Simulation summary

## SrMg2F6 (strontium magnesium fluoride) (P-31m)
B3LYP+SOC results
computed E_g (direct): 9.679 eV

## ZnSe (zinc selenide) (R3m), under biaxial strain of +2% in the (0001) plane, other dimensions fixed
DFT-HSE06 results
computed E_g (direct): 2.149 eV
energy relative to the unstrained structure: 8.288 meV/atom
average in-plane stress (tensile positive): 2.740 GPa
experimental value: unstrained ZnSe (F-43m): band gap = 2.6 eV (300 K)

## AlInTeS5 (P1)
DFT-PBEsol results
computed E_g (direct): 1.690 eV

## InGaS3 (indium gallium sulfide) (Cmc21), uniaxial strain ∥ [100]: -2%
PBE0-1/3 results
computed E_g (direct): 4.277 eV
experimental value: unstrained InGaS3 (P61): band gap = 2.73 eV (imaging spectroscopic ellipsometry)

## Al2As2GaSb (Imm2), ε_biax = +2.4% in the (010) plane
PBEsol+D3(BJ) results
computed E_g (direct): 0.946 eV

## Hf3SnO8 (hafnium tin oxide) (C2/m)
DD-RSH-CAM+SOC results
computed E_g (direct): 5.909 eV

## SrCaAg4S4 (strontium calcium silver sulfide) (C2/m)
MS-B86bl results
computed E_g (direct): 1.071 eV

## LiScNiSi (lithium scandium nickel silicide) (F-43m), under biaxial strain of +2.4% in the (001) plane, other dimensions fixed
DFT-HSE06 results
computed E_g (direct): 1.253 eV
energy relative to the unstrained structure: 12.22 meV/atom
average in-plane stress (tensile positive): 5.882 GPa